First-principles data

[DFT (PBEsol)] CuRuRhNiAl4 in Pmm2: volume = 12.8 Å³/atom
[DFT (PBEsol)] Au1 Ni1 O2 in P-4m2, ε_[110] = +3.6%, uniaxial: lattice constant a = 2.938 Å, lattice constant c = 11.01 Å, density = 10.07 g/cm³, mean distance to the nearest neighbour = 1.984 Å, shortest distance from Au to its first shell of neighbours = 2.144 Å, longest distance from Au to its first shell of neighbours = 2.148 Å
[r2SCAN meta-GGA] sodium zinc orthosilicate (Na2ZnSiO4) in C222_1 (remark: doubtful: it includes the strain energy of another functional's geometry): energy of formation = -2.37 eV/atom
[DFT (PBEsol)] Hf3Cr3C4 in P3m1: net moment = 0.19 μB/atom
[DFT-LDA] Ge1 Ni1 Pt1 Si1 in Pm: density of states within about 0.2 eV of the Fermi level = 0.253 states/eV per atom
[PBE+D3(BJ)] Ga4TeSe2S in P3m1: mean distance to the nearest neighbour = 2.466 Å, lattice constant a = 3.809 Å, lattice constant c = 15.97 Å, mean distance from the Ga site to its 4 nearest neighbours = 2.485 Å
[DFT (PBE)] Fe4 Pd1 Ru1 in Cmme, ε_biax = +1.2% in the (001) plane (remark: doubtful): energy relative to the unstrained cell = 3.860 meV/atom
[GFN1-xTB (tight binding)] alpha-elemental tin: Vickers hardness (empirical estimate) = 2.661 GPa, longitudinal speed of sound in a polycrystal = 3.791 km/s, transverse speed of sound in a polycrystal = 1.755 km/s, elastic Debye temperature = 180.9 K; vs lab value: Debye temperature = 210 K (gray, calorimetric, low-temperature limit); Sn (I41/amd): longitudinal speed of sound = 3400 m/s (298 K, approximate typical value), transverse speed of sound = 1.67 km/s (polycrystal, 295 K); Sn (bct, I41/amd): Vickers hardness = 5 kgf/mm² (annealed)
[DFT (PBEsol)] CdZn3S4 in Pm, -0.8% biaxial strain in the (100) plane: energy relative to the unstrained cell = 1.299 meV/atom, mean in-plane stress, positive in tension = -1.093 GPa
[PET-OMAD-S (machine-learned potential)] TaNbP2 in Imm2: shear modulus (Hill average) = 101.1 GPa, Young's modulus (Hill average) = 257.4 GPa, Poisson's ratio (Hill average) = 0.273, longitudinal speed of sound in a polycrystal = 6.000 km/s, transverse speed of sound in a polycrystal = 3.354 km/s, elastic Debye temperature = 445.8 K
[PBE+D3] diantimony triselenide (Sb2Se3) in Pnma: theoretical band gap = 0.78 eV; vs lab value: band gap = 1.2 eV (orthorhombic, 0 K, approximate)
[GFN1-xTB (tight binding)] carbon (C), 2D sheet, -1.5% uniaxial strain along the shortest lattice vector: energy relative to the unstrained cell = 6.522 meV/atom, uniaxial stress, positive in tension = -5.378 N/m